We ran GFN1-xTB (tight binding) on Mo₃NbSe₈ [No. 25] (+1.5% [001] uniaxial strain) (remark: doubtful: it relaxed to a cell whose proportions differ from the given one's by over 8%) and found that its density of states within about 0.4 eV of the Fermi level is 0.321 states/eV per atom, its energy relative to the unstrained cell is 1.574 meV/atom and its uniaxial stress, positive in tension is 1.696 GPa.
When CrN (chromium(III) nitride) [No. 139] (+2% [001] uniaxial strain) is calculated with LDA, the largest spin moment on one atom is 1.742 μB. Experiment gives unstrained CrN (NaCl type) an ordered moment of 2.4 μB (for Cr, low temperature, neutron diffraction).
We ran PET-MAD-S 1.6 (machine-learned potential) on Sc2TiSiO7 [Cm] (-1.2% biaxial strain in the (001) plane) and found that its energy relative to the unstrained cell is 2.598 meV/atom and its mean in-plane stress, positive in tension is -2.866 GPa.
When CaCO₃ (calcium carbonate) [No. 40] is calculated with MACE-MPA-0 (machine-learned potential), the volume is 12.8 Å³/atom. In the lab, it shows a volume of 12.51 Å³/atom (293 K, diffraction).
When AlTaO₄ (aluminum orthotantalate) [No. 65] is calculated with HSE06, the calculated band gap is 3.36 eV.
We ran PBE on C11b niobium disilicide (biaxially strained by +1% in the (001) plane, cell otherwise fixed) (remark: without LO-TO splitting) and found that its highest zone-center phonon frequency is 330 cm-1.
We ran PBE+U on CuLi₂O₈W₂ [No. 2] (+3% [100] uniaxial strain) and found that its largest spin moment on one atom is 0.754 μB. When CuLi2O8W2 (P-1) is measured, the ordered moment is 0.65 μB (for Cu, at 1.5 K, by neutron diffraction, on a polycrystal).
We ran MACE-MPA-0 (machine-learned potential) on ordered Ga₀.₅Al₀.₅As₀.₂₅Sb₀.₇₅ [No. 115] and found that its shear modulus (Hill average) is 26.44 GPa, its Young's modulus (Hill average) is 68.12 GPa, its elastic constant C11 is 94.61 GPa, its elastic constant C12 is 23.76 GPa, its elastic constant C13 is 42.79 GPa and its elastic constant C33 is 75.13 GPa.
We ran rev-vdW-DF2 on HfMoN₂ [No. 164] (remark: doubtful) and found that its density of states within about 0.2 eV of the Fermi level is 0.270 states/eV per atom.
When Ru₃W [No. 10] (lattice fixed to that of WMo₃) is calculated with PBEsol, the density of states within about 0.2 eV of the Fermi level is 0.984 states/eV per atom and the mean Fermi velocity is 3.254 10⁵ m/s.
We ran LAK on rhombohedral BaTiO3 [R3m] and found that its volume is 13.5 Å³/atom. Experiment gives it a volume of 12.83 Å³/atom (diffraction).
When NbO₄Zr [No. 115] (biaxially strained by -1.2% in the (001) plane) is calculated with PBEsol, the density of states within about 0.2 eV of the Fermi level is 0.636 states/eV per atom, the energy relative to the unstrained cell is 6.161 meV/atom and the mean in-plane stress, positive in tension is -7.393 GPa.
When CHg₂OSr [No. 156] is calculated with PBEsol, the density is 9.240 g/cm³, the mean distance to the nearest neighbour is 2.329 Å, the lattice constant a is 3.897 Å, the lattice constant c is 7.061 Å and the mean distance from the Hg site to its first shell of neighbours is 2.249 Å.
When CoMnSb₄ [No. 10] (+1% [100] uniaxial strain) is calculated with PBEsol, the lattice constant a is 5.739 Å, the lattice constant b is 3.278 Å, the lattice constant c is 6.455 Å, the density is 8.219 g/cm³, the mean distance to the nearest neighbour is 2.538 Å and the shortest distance from Mn to its first shell of neighbours is 2.587 Å.
When GeHfN₄O₂Si₂ [No. 1] is calculated with HSE06@PBE, the calculated smallest direct gap is 5.114 eV.
When TiZn2 [Fd-3m] (started as Fd-3m) is calculated with PBEsol, the volume is 14.5 Å³/atom. In the lab, TiZn2 (P63/mmc) shows a volume of 15.19 Å³/atom (diffraction).
When rock-salt indium(II) telluride is calculated with LDA, the lattice constant a is 6.078 Å, the density is 7.171 g/cm³, the mean distance to the nearest neighbour is 3.039 Å, the shortest distance from Te to its first shell of neighbours is 3.039 Å and the longest distance from Te to its first shell of neighbours is 3.039 Å. Experiment gives it a = 6.16 Å (diffraction). Experiment gives InTe (tetragonal, I4/mcm) a density of 6.29 g/cm³.
When Si3C2Ge [Cm] (+1.5% biaxial strain in the (001) plane, other dimensions held) is calculated with PBEsol, the calculated band gap is 0.00 eV.
We ran SevenNet-0 (machine-learned potential) on ordered ScIn₀.₅Ga₀.₅Se₃ [No. 146] (remark: without LO-TO splitting) and found that its highest zone-center phonon frequency is 217 cm-1.
We ran PBEsol on Al₂As₃In [No. 156] (lattice fixed to that of GaAl₂As₃) and found that its bulk modulus is 90 GPa.
When FePd (iron palladium) [No. 166] (magnetic moments reversed on every other (0001) plane) is calculated with PBE, the net magnetic moment is 0.00 μB/atom. In experiments on FePd (alloy, Fm-3m), the saturation moment per atom is 1.685 μB (magnetic induction).
We ran PBE on Ag₃Ir₂LiO₆ [No. 12] (-3% [010] uniaxial strain) and found that its lattice constant a is 5.409 Å, its lattice constant b is 8.975 Å, its lattice constant c is 6.643 Å, its density is 8.693 g/cm³, its mean distance to the nearest neighbour is 2.055 Å and its shortest distance from Ag to its first shell of neighbours is 2.122 Å. Experiment gives Ag3Ir2LiO6 (C2/m) a = 5.275, b = 9.137, c = 6.483 Å (powder XRD, on the paper's own axes).
We ran PET-OMat-S (machine-learned potential) on B20 GeRu (remark: without LO-TO splitting) and found that its highest zone-center phonon frequency is 287 cm-1.
When AgCuI₂ [No. 156] is calculated with PBEsol, the formation energy is -0.30 eV/atom.
When B3 aluminium arsenide is calculated with PBE+D3(BJ), the volume is 22.8 Å³/atom. As measured, it has a volume of 22.67 Å³/atom (diffraction).
When ordered Cd₀.₂₅Zn₀.₇₅S₀.₅Se₀.₅ [No. 160] is calculated with HSE06, the calculated smallest direct gap is 2.385 eV.
When ordered CdGe₀.₅Si₀.₅O₃ [No. 146] is calculated with PBEsol (remark: without LO-TO splitting), the highest zone-center phonon frequency is 716 cm-1.
We ran r2SCAN on zinc-blende cadmium(II) selenide [No. 216] and found that its calculated smallest direct gap is 1.024 eV. Measurements on CdSe (F-43m) find a band gap of 1.71 eV (zinc blende).
When MoNbS₈W₂ [No. 156] (biaxially strained by -3% in the (0001) plane) is calculated with PBE+D3(BJ), the volume is 16.7 Å³/atom.
We ran r2SCAN on Ba₃Mn₂O₉Ti [No. 35] and found that its largest spin moment on one atom is 2.900 μB.
We ran PBEsol on Li2TaNbO6 [P4/mmm] (remark: doubtful) and found that its hole mass (harmonic mean over directions) is 1.696 m_e.
We ran SevenNet-l3i5+D3(BJ) (machine-learned potential) on Sc4InN5 [I4/mmm] (+0.75% biaxial strain in the (001) plane) and found that its energy relative to the unstrained cell is 1.658 meV/atom and its mean in-plane stress, positive in tension is 2.993 GPa.